Simulation summary

Experiment gives MnCl2·2H2O (C2/m) a volume of 13.22 Å³/atom (diffraction). When MnCl2·2H2O (C2/m, #12) is calculated with r2SCAN+rVV10, the volume is 12 Å³/atom.
We ran r2SCAN+rVV10 on tetragonal scheelite LuNbO4 and found that its volume is 12 Å³/atom.
When La2GeHI (R3m, #160) is calculated with PBE, the volume is 27 Å³/atom.
When YNiSn (Pnma) is measured, the volume is 20.30 Å³/atom (diffraction). We ran r2SCAN on YNiSn (Pnma) and found that its volume is 20 Å³/atom.
When PdReF6 (R-3, #148) is calculated with r2SCAN, the volume is 14 Å³/atom.
When CaAl3 (Pm-3m, #221) (no spin) is calculated with r2SCAN, the volume is 20 Å³/atom.
When In2ZrF6 (P-3m1, #164) is calculated with PBE, the volume is 25 Å³/atom.
When H3B7O9 (R3, #146) is calculated with PBE, the volume is 26 Å³/atom.
When TlYTe2 (R-3m, #166) is calculated with HSE06, the volume is 35 Å³/atom.
When Zr2TeBr6 (C2/m, #12) is calculated with r2SCAN+rVV10, the volume is 32 Å³/atom.
We ran r2SCAN on Zr2Ti2MoCu (P4/nmm, #129) and found that its volume is 18 Å³/atom.
We ran PBE on LaUN2 (R-3m) and found that its volume is 16 Å³/atom.
We ran r2SCAN on melilite-type Sr2CuSi2O7 and found that its volume is 14 Å³/atom.
We ran rev-vdW-DF2 on PdSe6I2 (P-1, #2) and found that its volume is 28 Å³/atom.
We ran r2SCAN+U on Zn2V3F13 (R-3m) and found that its volume is 24 Å³/atom.
Experimentally, NaBiO2 (C2/c) has a volume of 15.60 Å³/atom (diffraction). When NaBiO2 (Cc, #9) is calculated with r2SCAN+rVV10, the volume is 15 Å³/atom.